* Co₃Ni₃Cd₂N₂ (Pmmm): r²SCAN magnetic moment 0.48 μB/atom
* TiV₃Co₄Si₄ (Pm), +1.6% strain along the [100] axis, no transverse cell relaxation: PET-OMat-S (machine-learned potential) energy relative to the unstrained cell 2.960 meV/atom, uniaxial stress, positive in tension 4.758 GPa
* Mg₂AsI (R3m), at a pressure of 2 GPa: GGA-PBE computed band gap 0.84 eV
* Hg2Nb2O7 (Fd-3m), -0.5% biaxial strain in the (001) plane: GGA-PBEsol computed smallest direct gap 1.004 eV
* ordered Rb₀.₅Li₀.₅H (P4/mmm): GGA-PBE lowest optical phonon at the zone centre (negative if imaginary) -567.6 cm⁻¹, mean electronic relative permittivity 3.270, long-wavelength refractive index (mean over directions) 1.808, birefringence (extraordinary less ordinary index) -0.044
* Al₅BN₆ (R3): PET-OMAD-S (machine-learned potential) volume 9.6 Å³/atom
* LiMnNbO₄ (P4₃22): PBE+U lattice constant a 6.273 Å, lattice constant c 8.638 Å [lab value: a = 6.186, c = 8.531 Å (powder, X-ray diffraction)]
* PdCuNiSn (Pmn2₁): LDA volume 13.7 Å³/atom
* V₆NiSi (Pm-3): MACE-MPA-0 (machine-learned potential) lowest optical phonon at the zone centre (negative if imaginary) 105.7 cm⁻¹
* Hg₄SSeTe₂ (Cm): PET-MAD-S 1.6 (machine-learned potential) formation energy -0.20 eV/atom
* GeSi2N4 (Cc), +2% biaxial strain in the (001) plane: HSE06@PBE computed band gap 4.40 eV
* NbSbI (P3m1): GGA-PBEsol density of states within about 0.2 eV of the Fermi level 0.876 states/eV per atom, mean Fermi velocity 3.375 10⁵ m/s
* CoSi (F-43m): PET-OMat-S (machine-learned potential) formation energy 0.37 eV/atom [lab value: CoSi (P213): formation enthalpy = -100.8 kJ/mol (298 K)]
* SnGeSi2O8 (P2/m), -1.2% biaxial strain in the (001) plane: rigid-ion Morse (force field) energy relative to the unstrained cell 4.071 meV/atom, mean in-plane stress, positive in tension -5.817 GPa
* LiMg₆MnO₈ (P4/mmm): PBE+U formation energy -2.82 eV/atom
* Cd₂Hg₂STe₃ (Pm), ε_biax = +1.2% in the (100) plane: PET-OMAD-S+D3(BJ) (machine-learned potential) energy relative to the unstrained cell 0.940 meV/atom, mean in-plane stress, positive in tension 0.402 GPa